formula & symmetry & system & theory & V/N [Å3/atom] & expt. \\
\hline
Ta3MoO6 (tantalum molybdenum oxide) & R3, No. 146 & - & PBEsol & 11.1 & - \\
MgCu2 Laves phase & - & (111) biaxial strain, ε = -0.75% & EAM (force field) & 15.1 & unstrained MgCu2 (Fd-3m): volume 14.42 Å³/atom (diffraction) \\